DFT results

At the PBE+D3 level, Mg2TlAlCl8 (space group Cmmm) (remark: doubtful) shows an orientationally averaged effective hole mass (harmonic average) of 0.843 m₀.
At the revPBE level, Al4 Co1 Ni2 Ru1 (space group R-3m, No. 166) shows a calculated bandgap of 0.0 eV.
According to MACE-MPA-0 (machine-learned potential), O1 Te5 Zn6 (space group P31m, No. 157) has a G_Hill of 21.08 GPa, a Hill-averaged Young's modulus of 55.50 GPa, a stiffness matrix element C11 of 79.56 GPa, a stiffness matrix element C12 of 39.87 GPa, a stiffness matrix element C13 of 28.34 GPa and a stiffness matrix element C33 of 100.9 GPa.
At the HSE06@PBE level, ordered Sn0.75Si0.25O2 (space group P2/m, No. 10) (external pressure of 5 GPa) shows a calculated bandgap of 3.6 eV.
At the PBE0@PBE level, Ga1 In1 S3 (space group C2/m, No. 12) ((100) in-plane biaxial strain of -1%) shows a calculated direct gap Eg,dir of 2.422 eV. Experimentally, unstrained Ga1 In1 S3 (P61) has a band gap of 2.73 eV (imaging spectroscopic ellipsometry).
According to vdW-DF-C09, fcc Ag has a compression modulus of 113 GPa. In experiments on it, the bulk modulus is 104 GPa (single crystal, 300 K, ultrasonic pulse-echo).
According to DFT-PBEsol, alpha-AlPO4 has a CBM effective mass of 0.51 m₀.
At the DFT-PBEsol level, Al1 Co1 Pt1 Ti1 (space group Pmmm, No. 47) shows a N(E) within ~0.2 eV of EF of 0.745 states/eV per atom, an average Fermi velocity of 3.114 10⁵ m/s, a spin polarisation near the Fermi level of 26.89 % and a maximum site-projected spin moment of 0.858 μB.
At the DFT-PBEsol level, a free-standing 2D crystal of Nb1 Se2 (in-plane εxx = εyy = +1.2%) shows a calculated bandgap of 0.0 eV.
According to DFT-PBE, Al3P2As (space group Imm2) has a wavenumber of the lowest-lying optical phonon at the Brillouin zone centre (negative if imaginary) of 113.5 1/cm.
According to DFT-PBE, In4SbAs3 (space group P-43m) (remark: doubtful) has a HV (empirical estimate) of 2.614 GPa, a polycrystalline longitudinal elastic wave velocity vl of 3.582 km/s, a polycrystalline transverse sound velocity of 1.792 km/s and a Debye temperature (elastic) of 190.5 K.
According to DFT-PBEsol, cubic perovskite YAlO3 has a ΔHf of -3.3 eV/atom. In the lab, YAlO3 (perovskite, Pnma) shows a formation enthalpy of -1813.4 kJ/mol (298 K).